First-principles data

[PBEsol+DMFT] Ti5WRu4 (P4/mmm), external pressure of 8 GPa: largest long-lived d-shell local moment in the paramagnetic state = 0.066 Bohr magnetons, max. instantaneous d moment = 1.580 Bohr magnetons, mass enhancement factor = 1.086
[r²SCAN] LaAu2Si2 (P4/nmm): mean density of states in a window of roughly ±0.2 eV centred on EF = 0.282 states/eV per atom, Voigt–Reuss–Hill shear modulus = 42.21 GPa, Hill-averaged Young's modulus = 113.0 GPa, stiffness matrix element C11 = 156.8 GPa, stiffness matrix element C12 = 93.33 GPa, stiffness matrix element C13 = 94.00 GPa
[PBEsol] TiCrIr6 (P4/mmm): Voigt–Reuss–Hill shear modulus = 219.9 GPa, Hill-averaged Young's modulus = 542.6 GPa, stiffness matrix element C11 = 660.1 GPa, stiffness matrix element C12 = 121.8 GPa, stiffness matrix element C13 = 235.3 GPa, stiffness matrix element C33 = 550.1 GPa
[HSE06+D3(BJ)] C8H18N2O4 (C2/m) (remark: without LO-TO splitting): ω_max(Γ) = 3170 cm-1
[r2SCAN+D3(BJ)] CO2 (P4_2/mnm), external pressure of 0.5 GPa (remark: doubtful: two programs disagree under rVV10): volume = 13 Å³/atom [experimental value: CO2 (Pa-3) at ambient pressure: volume = 14.82 Å³/atom (150 K, diffraction)]
[r²SCAN] Au2NiSn (P4/mmm): lowest optical-branch frequency at the BZ center (negative for an imaginary mode) = 41.74 cm-1
[SevenNet-0 (machine-learned potential)] IrPd (I4_1/amd): volume = 15 Å³/atom
[LDA] Fe6GaGe2 (P-62m): magnetization M = 1.2 μB/atom
[r2SCAN+D3(BJ)] C13H6S12 (P-1), external pressure of 0.5 GPa: electron effective mass = 1.95 m_0
[PBEsol] HgSe (P6_3/mmc): reflectance at 589 nm = 32.12 %, real refractive index (589 nm) = 3.172, real refractive index (193 nm) = 1.509, imaginary part of the refractive index at 193 nm = 1.612 [experimental value: HgSe (F-43m): refractive index = 3.46 (at 589 nm)]
[SevenNet-l3i5 (machine-learned potential)] BaCoSn3 (I4mm): volume = 26 Å³/atom
[r²SCAN] Y3Ga2SiGe (Cm): calculated energy gap = 0.0 eV
[PET-OMat-S (machine-learned potential)] Ni5Al3 (P3m1): stiffness matrix element C44 = 47.75 GPa, Poisson's ratio (Voigt–Reuss–Hill average) = 0.337, longitudinal wave speed cL in a polycrystal = 5.847 km s⁻¹, isotropic aggregate VS = 2.900 km s⁻¹, ΘD (elastic) = 420.7 K
[r²SCAN] SrCaTiO4 (Cmcm), at the lattice parameters of SrCaGeO4: Voigt–Reuss–Hill shear modulus = 93.96 GPa, Hill-averaged Young's modulus = 241.0 GPa, Poisson's ratio (Voigt–Reuss–Hill average) = 0.283, longitudinal wave speed cL in a polycrystal = 8.225 km s⁻¹, isotropic aggregate VS = 4.527 km s⁻¹
[TM] La2MnZnAs2O2 (P-4m2): calculated energy gap = 0.8 eV
[PBEsol+D3(BJ)] ordered Cs0.25Rb0.75Na0.5Li0.5Te (Fmm2) (remark: doubtful: it includes the strain energy of another functional's geometry): formation energy per atom = -1.1 eV/atom
[rev-vdW-DF2] cyclododecasulfur (S), +3% (001) biaxial strain: orientationally averaged effective hole mass (harmonic average) = 1.402 m_0, total energy per atom referenced to zero strain = 2.832 meV/atom, half-trace of the in-plane stress tensor (compression negative) = 0.611 GPa
[OFR2] TiCr5Al2 (P-4m2): mean density of states in a window of roughly ±0.2 eV centred on EF = 0.740 states/eV per atom
[PBEsol+DMFT] FePt5 (P4/mmm): calculated energy gap = 0.0 eV
[PBEsol] CuNiO2 (C2/m): magnetization M = 0.0 μB/atom
[B1WC] Cs2LiYI6 (Fm-3m): volume = 41 Å³/atom
[PBEsol] NaMgSbCl6 (P312): volume = 26 Å³/atom
[HSE06] HfMnIrSn (F-43m): electron effective mass = 1.75 m_0
[PET-MAD-S 1.6 (machine-learned potential)] ordered BeHg0.5Zn0.5Te0.5Se1.5 (Cm), -1.6% (001) biaxial strain: total energy per atom referenced to zero strain = 4.001 meV/atom, half-trace of the in-plane stress tensor (compression negative) = -1.741 GPa